Calculated properties

Calculations on K₂BaMnV₂O₈ in P3̄m1, trigonal (-2% biaxial strain in the (11-20) plane) with EV93 yield a largest spin moment on one atom of 4.397 μB. With HSE06 hybrid DFT, we obtain for Mg₂ZrMnN₄ in P2/m, monoclinic a largest spin moment on one atom of 3.221 μB. Calculations on NiMoO₄ in Cmcm, orthorhombic (spins up-up-down-down) with N12 yield a largest spin moment on one atom of 1.473 μB and an energy relative to the parallel start of -13.48 meV per Ni atom. In the lab, NiMoO4 (C2/m) shows an ordered moment of 1.45 μB (for Ni, 1.5 K, neutron powder diffraction). Calculations on MnHgBr₂ in C2/m, monoclinic with GGA-PBEsol yield a largest spin moment on one atom of 4.241 μB. Calculations on In2PbFeCl6 in R-3 (-0.8% uniaxial strain along [11-20]) with r2SCAN meta-GGA yield a largest spin moment on one atom of 3.453 μB. Calculations on LiCrSe₂ in P3̄m1, trigonal with TPSS yield a largest spin moment on one atom of 3.000 μB. Calculations on RbCrI3 in C2/m with rev-vdW-DF2 yield a largest spin moment on one atom of 3.671 μB. With r2SCAN0, we obtain for Rb2CuCrI6 in P-3m1 a largest spin moment on one atom of 3.330 μB. Calculations on VAu₃ in P6₃/mmc, hexagonal with HSE06 hybrid DFT yield a largest spin moment on one atom of 2.736 μB. With GGA-PBEsol, we obtain for TiRhCoGe in R3m, rhombohedral a largest spin moment on one atom of 1.158 μB. Calculations on molysite (FeCl₃) with DFT-LDA (remark: not the ground state; doubtful: the smearing may have much effect on the result) yield a largest spin moment on one atom of 3.714 μB. Experiment gives it an ordered moment of 4.3 μB (for Fe, 4.2 K, neutron diffraction). Calculations on CoFCl in P2₁/m, monoclinic (spins up-down-up-down) with rev-vdW-DF2 yield a largest spin moment on one atom of 2.401 μB and an energy relative to the parallel start of 175.9 meV per Co atom. Calculations on GdKSe₂ in R3̄m, rhombohedral with B3PW91 yield a largest spin moment on one atom of 6.859 μB. With HSE06 hybrid DFT, we obtain for MgMn₂PbO₆ in R3, rhombohedral a largest spin moment on one atom of 3.443 μB. With r2SCAN+rVV10, we obtain for VTe2 in P63mc (at 2 GPa) (remark: doubtful) a largest spin moment on one atom of 1.550 μB. With r2SCANh, we obtain for Ta₂VO₆ in P4₂/mnm, tetragonal (remark: not the ground state) a largest spin moment on one atom of 2.508 μB and a median energy of the optical transitions of 6.172 eV. Calculations on Sr₃CoNbO₇ in Aea2, orthorhombic with PBE+U yield a largest spin moment on one atom of 2.940 μB. Calculations on C₁₀H₁₀FeN₄O₁₀ in P1̄, triclinic (at 1.5 GPa) with mTASK yield a largest spin moment on one atom of 3.782 μB. With r2SCAN-L, we obtain for YTiF₆ in Fm3̄m, cubic (+1% biaxial strain in the (110) plane) a largest spin moment on one atom of 0.893 μB. Calculations on MnMoIr6 in P-6m2 (spins 120° spiral) with rev-vdW-DF2 yield a largest spin moment on one atom of 2.465 μB and an energy relative to the parallel start of 82.32 meV per Mn atom. With r2SCAN meta-GGA, we obtain for a sheet of CrOCl a largest spin moment on one atom of 2.914 μB. With rVV10, we obtain for C₈H₅NiS₅ in P2₁, monoclinic (at 6 GPa) a largest spin moment on one atom of 0.349 μB. With TASK, we obtain for CaFeOTe in P2₁/m, monoclinic (+2% biaxial strain in the (001) plane) a largest spin moment on one atom of 3.569 μB. With GGA-PBEsol, we obtain for BaPrAlO₄ in Fmm2, orthorhombic a largest spin moment on one atom of 1.881 μB. Calculations on MnS in I4̄m2, tetragonal with DFT-LDA yield a largest spin moment on one atom of 3.275 μB. Measurements on MnS (α, Fm-3m) find an ordered moment of 5 μB (for Mn, 4.2 K). With HSE06 hybrid DFT, we obtain for Sr₃Fe₂O₄F₂ in I4/mmm, tetragonal a largest spin moment on one atom of 3.713 μB. Calculations on FeNi2Sb in Fm-3m with GGA-PBEsol (remark: not the ground state) yield a largest spin moment on one atom of 2.746 μB. With PBE+U, we obtain for Co₃BSbO₇ in Cm, monoclinic a largest spin moment on one atom of 2.720 μB. Calculations on Li₂MnCl₄ in I4̄, tetragonal (spins up-up-down) with r2SCAN meta-GGA yield a largest spin moment on one atom of 4.373 μB and an energy relative to the parallel start of -0.296 meV per Mn atom. With r2SCAN+rVV10, we obtain for C₅H₁₀N₂NiO₈ in P1̄, triclinic (at 4 GPa) a largest spin moment on one atom of 1.696 μB. Calculations on Ag₂NiGeSe₄ in I4̄, tetragonal (spins alternating (110) planes) with HISS yield a largest spin moment on one atom of 1.611 μB. Calculations on AuCoCl₃ in Cmc2₁, orthorhombic with rev-vdW-DF2 yield a largest spin moment on one atom of 2.326 μB.